First-principles data

the Sn8AuNi(010) surface (#21) (17.5 Å film) was studied in PBE (remark: doubtful), where its density of states N(E) averaged over approximately EF ± 0.2 eV equals 0.472 states/eV per atom. Within r²SCAN, carbon substituting for nitrogen (C(N)) in GaN (gallium nitride) (1 in 18) (remark: doubtful: it includes the strain energy of another functional's geometry) is found to have a substitution energy E_sub of 3.81 eV. Within PBE, Bi substituting for Sn (4-fold site) in spinel Sn3N4 (Fd-3m) (1 in 12) (remark: doubtful) is found to have a total magnetization of the cell of 0.167 μB and a highest spin moment of any atom of 0.028 μB. AlGa4As5 (#160) was studied in PET-OMat-S (machine-learned potential), where its cell volume per atom equals 23.8 Å³ per atom. A neutral missing niobium atom (V(Nb)) in NbO (niobium monoxide) (#221) (24-atom cell) was studied in r²SCAN, where its average outward displacement of the defect's nearest neighbors equals 0.029 Å and its maximum atomic displacement in the host lattice equals 0.074 Å. Within LDA, P substituting for C (next to 3 Nb and 1 Si) in NbSiC2 (R3m) (1 in 14) is found to have a density of states N(E) averaged over approximately EF ± 0.4 eV of 0.418 states/eV per atom. Sc2CO (R-3m) was studied in LDA, where its density of states N(E) averaged over approximately EF ± 0.2 eV equals 0.085 states/eV per atom. Within r²SCAN, cobalt substituting for iron (Co(Fe)) in R-phase bismuth ferrite (1 in 6) is found to have a substitution energy E_sub of 1.56 eV. Within LDA, the VScSi2(010) surface (#26) (10.1 Å film) is found to have a density of states N(E) averaged over approximately EF ± 0.2 eV of 0.812 states/eV per atom. Within PET-OMat-S (machine-learned potential), the B2 RuHf(110) surface (#221) (11.4 Å film) is found to have a surface formation energy of 2.18 J m-2. Within PBEsol, Zn10S6TeSe3 (P1) is found to have a hole effective mass (harmonic mean over directions) of 0.318 m_0 and a ΔH_mix relative to Zn5S3Se2 (C2) and Zn5S3Te2 (C2) of 3.470 meV atom⁻¹. Zr2HO3 (Pn-3m) was studied in MACE-MPA-0 (machine-learned potential) (remark: doubtful: the cell and its end members may not have kept one structure), where its ΔH_mix relative to ZrH2 (Fm-3m) and ZrO2 (Fm-3m) equals 67.39 meV atom⁻¹. In experiments on Ta2O5 (phase not stated), the electron affinity is 3.2 eV. Within PBE, the (110) face of Ta2O5 (tantala) (#65) (7.4 Å film) is found to have an electron affinity χ of 3.85 eV. Within MACE-MPA-0 (machine-learned potential), silicon substituting for germanium (Si(Ge)) (3-fold site) in Cr3Ge2 (#187) (1 in 12) is found to have a substitution energy E_sub of -0.33 eV. NbVO4 (#119) was studied in HSEsol, where its highest spin moment of any atom equals 1.848 μB. Within PBEsol, the (001) face of Sr (strontium) (#229) (16.3 Å film) (remark: doubtful) is found to have a density of states N(E) averaged over approximately EF ± 0.2 eV of 1.414 states/eV per atom. Within PBEsol, ZrHfBa8O12 (#148) is found to have a ρ of 6.545 g/cm³, an average nearest-neighbor distance of 2.352 Å, a length of lattice vector a of 10.33 Å, a c-axis lattice parameter of 12.85 Å, an average distance from Hf to its 6 nearest neighbors of 2.116 Å and an average distance from Zr to its 6 nearest neighbors of 2.130 Å. The (10-10) surface of K2GeF6 (P-3m1) (19.5 Å film) was studied in PBEsol, where its surface formation energy equals 0.21 J m-2. Ni2Ge (dinickel germanide) (#194) was studied in MACE-MPA-0 (machine-learned potential), where its cell volume per atom equals 11.9 Å³ per atom. Within PBE, CuSi2P3 (#156) is found to have a length of lattice vector a of 3.752 Å, a c-axis lattice parameter of 9.082 Å, a ρ of 3.189 g/cm³, an average nearest-neighbor distance of 2.248 Å and a smallest interatomic separation of 2.178 Å. Within PBE, FeSi-type BeAu is found to have a density of states N(E) averaged over approximately EF ± 0.2 eV of 0.223 states/eV per atom. NiPtV (#47) was studied in MACE-MPA-0 (machine-learned potential), where its E_form equals -0.39 eV atom⁻¹. Within rSCAN, the CoPtFe2(110) surface (#47) (8.5 Å film) is found to have a net magnetic moment μ of 2.07 μ_B/atom. Cd6S5Se (#1) was studied in PBEsol, where its hole effective mass (harmonic mean over directions) equals 0.291 m_0. Within PET-OMat-S (machine-learned potential), the B1 scandium antimonide(001) surface (11.5 Å film) is found to have a surface formation energy of 0.51 J m-2. Within PBEsol, a sheet of WTe2 is found to have a density of states N(E) averaged over approximately EF ± 0.4 eV of 0.220 states/eV per atom. Within RPBE, the 2H-silicon carbide(10-10) surface (13.3 Å film, hydrogen-capped) (remark: doubtful: it includes the strain energy of another functional's geometry) is found to have a γ (relative to bulk and molecular H2) of -0.027 J m-2. Neutral antisite tellurium on the niobium sublattice (Te(Nb)) in WNbTe4 (#187) (24-atom cell, from the pure elements) was studied in rev-vdW-DF2, where its formation energy equals 2.89 eV. WTiN (#156) was studied in PBE, where its density of states N(E) averaged over approximately EF ± 0.4 eV equals 0.434 states/eV per atom. Experiment gives MnFe2O4 (Fd-3m) a volume of 10.96 Å³/atom (diffraction). spinel manganese ferrite (#227) was studied in rigid-ion Morse (force field) (remark: not the ground state), where its cell volume per atom equals 10.8 Å³ per atom. Within PBE, the AlGaNAs(11-20) surface (#156) (7.1 Å film) (remark: doubtful: it includes the strain energy of another functional's geometry) is found to have a surface formation energy of 0.21 J m-2. Neutral antisite germanium on the selenium sublattice (Ge(Se)) in GaAuGeSe4 (#82) (35-atom cell) was studied in PBE, where its average outward displacement of the defect's nearest neighbors equals 0.027 Å and its maximum atomic displacement in the host lattice equals 0.325 Å.